DFT results

Formula & Symmetry & System & Functional & Remark & Result & observed \\
\hline
orthorhombic Ga2AlAs3 & No. 44 & (001)-plane biaxial strain: +0.75% & DFT (r2SCAN) & - & theoretical energy band gap 1.4 eV & - \\
tetragonal cuprous aluminum chloride (CuAlCl4) & No. 112 & - & PBEsol+D3(BJ) & - & hole effective mass mh* harmonically averaged over directions 2.492 m0 & - \\
rhombohedral Rb4Fe3ZnF12 & No. 166 & - & DFT (r2SCAN) & - & magnetic moment per atom 0.6 Bohr magnetons per atom & - \\
zinc-blende tin carbide & - & - & DFT (LDA) & - & Poisson's ratio νH in the Hill approximation 0.236; empirical-model Hv 13.81 GPa; longitudinal sound velocity vl (polycrystalline) 6.172 km s⁻¹; polycrystalline transverse sound velocity 3.630 km s⁻¹; θD^el 479.1 K & - \\
LuFe2O4 & C2/m & -2% biaxial strain in the (001) plane & DFT (PBE) & - & magnetic moment per atom 0.0 Bohr magnetons per atom & unstrained LuFe2O4 (charge-ordered layered rhombohedral-derived, R-3m): saturation moment per atom 0.4143 μB (magnetisation) \\
rhombohedral Li2BrI & No. 160 & - & PET-OMat-S (machine-learned potential) & - & enthalpy of formation -1.5 eV/atom & - \\
tetragonal NaAlSi & No. 129 & (001) in-plane biaxial strain of +2.25%, no out-of-plane cell relaxation & DFT (PBEsol) & without LO-TO splitting & ω_max(Γ) 379 cm-1 & - \\
hexagonal MoSSe & No. 187 & (0001)-plane biaxial strain: +1.6% & PBE+D3(BJ) & doubtful & low-frequency dielectric constant 14 & - \\
high quartz (silicon dioxide) & - & - & hybrid DFT (HSE06) & - & theoretical energy band gap 7.3 eV & SiO2 (phase not stated): band gap 9.0 eV (300 K) \\
orthorhombic W3MoSe8 & No. 44 & (010)-plane biaxial strain: -1.6% & MACE-MPA-0+D3(BJ) (machine-learned potential) & - & strain-induced change in total energy 7.355 meV per atom; average of the two in-plane principal stresses (tension taken as positive) -3.637 GPa & - \\
Ca2MgZn3O6 & R3 & -3% biaxial strain in the (0001) plane & HSE06@PBE & - & theoretical energy band gap 3.4 eV & - \\
orthorhombic Li2CoCl4 & No. 65 & - & hybrid DFT (HSE06) & doubtful: the run may have ended in a false, metastable or unconverged electronic or spin state & maximum site-projected spin moment 2.677 μ_B & ordered moment 2.1 μB (for Co, 1.5 K, zero-field neutron powder diffraction) \\
cubic indium sesquioxide & - & - & mBJ & - & theoretical lowest direct bandgap 3.094 eV & band gap 2.8 eV (cubic) \\
tetragonal SrPbTi2O6 & No. 123 & - & DFT (PBEsol) & - & calculated density 6.782 g/cm3; mean NN distance 2.109 Å; cell length a 3.904 Å; c lattice constant 7.815 Å; mean Pb-site bond distance (CN = 12) 2.781 Å & - \\
orthorhombic InScN2 & No. 33 & [100] axis strained by +2.4%, remaining dimensions unchanged & DFT (PBEsol) & - & strain-induced change in total energy 5.401 meV per atom; uniaxial stress (tension positive) 4.930 GPa & - \\
rhombohedral HfWCSi & No. 160 & uniaxially strained by -1% along [1-100] & DFT (PBEsol) & - & cell length a 3.169 Å; c lattice constant 19.13 Å; calculated density 11.98 g/cm3; mean NN distance 2.270 Å; shortest Si nearest-neighbour distance 2.608 Å; longest Si–X distance (X = first-shell neighbor) 2.842 Å & - \\
rock-salt CsCl & Fm-3m & - & HSE06@PBE & - & theoretical lowest direct bandgap 6.365 eV & CsCl (Pm-3m): band gap 8.3 eV \\
tetragonal PZT 50/50 (Pb2ZrTiO6) & No. 123 & relaxed from Cmmm & rSCAN & doubtful: it includes the strain energy of another functional's geometry & enthalpy of formation -2.6 eV/atom & - \\
Ta2Ir3Pt3B2 & P4mm & - & DFT (PBE) & - & V/N 15 Å³/atom & - \\
orthorhombic Co3Pd & No. 44 & uniaxially strained by -3% along [100] & DFT (r2SCAN) & - & magnetic moment per atom 1.5 Bohr magnetons per atom & - \\
rhombohedral Li2NbBiO6 & No. 146 & R3 ordering, 40% unlike pairs & DFT (PBE) & doubtful: it includes the strain energy of another functional's geometry & E_rel (reference: R3 ordering, 70% unlike pairs) 72.33 meV per atom & - \\
Ta2WMo2 & Fmmm & +1.6% uniaxial strain along [001] & EAM (force field) & - & strain-induced change in total energy 3.630 meV per atom; uniaxial stress (tension positive) 4.437 GPa & - \\
rhombohedral Ni2Ti2N3F3 & No. 146 & - & DFT (PBEsol) & - & maximum site-projected spin moment 0.000 μ_B & - \\
monoclinic GeSn2N4 & No. 11 & - & DFT (r2SCAN) & - & electron effective mass 0.15 m0 & - \\
Mg2HfTiO6 & I4mm & - & RPBE & doubtful & hole effective mass mh* harmonically averaged over directions 2.248 m0 & - \\
trigonal Hg4S2SeTe & No. 156 & P3m1 ordering, 10% unlike pairs & Stillinger-Weber (force field) & - & E_rel (reference: P3m1 ordering, 40% unlike pairs) 0.039 meV per atom & - \\
orthorhombic NbRh & No. 51 & uniaxially strained by -1% along [010] & DFT (r2SCAN) & - & near-Fermi-level density of states (DOS, window half-width ≈ 0.2 eV) 0.921 states/eV per atom; average vF 4.297 10⁵ m/s; strain-induced change in total energy 1.611 meV per atom; uniaxial stress (tension positive) -3.406 GPa & - \\
manganese(II) titanate-II & - & (0001)-plane biaxial strain: -1.5% & DFT (r2SCAN) & doubtful & hole effective mass mh* harmonically averaged over directions 4.421 m0 & - \\
rhombohedral LaScAl2O6 & No. 155 & - & DFT (PBEsol) & - & electron effective mass 2.09 m0 & - \\
monoclinic Ta3Nb3As2P4 & No. 8 & (001) in-plane biaxial strain of -3%, no out-of-plane cell relaxation & DFT (PBE) & - & near-Fermi-level density of states (DOS, window half-width ≈ 0.4 eV) 0.212 states/eV per atom; strain-induced change in total energy 42.12 meV per atom; average of the two in-plane principal stresses (tension taken as positive) -14.35 GPa & - \\
ScCuS2 & P3m1 & - & DFT (PBE) & - & enthalpy of formation -1.3 eV/atom & - \\
hexagonal ZrTiInN & No. 187 & (0001) in-plane biaxial strain of -2.25%, no out-of-plane cell relaxation & DFT (PBE) & - & near-Fermi-level density of states (DOS, window half-width ≈ 0.2 eV) 0.453 states/eV per atom; strain-induced change in total energy 16.70 meV per atom; average of the two in-plane principal stresses (tension taken as positive) -7.936 GPa & - \\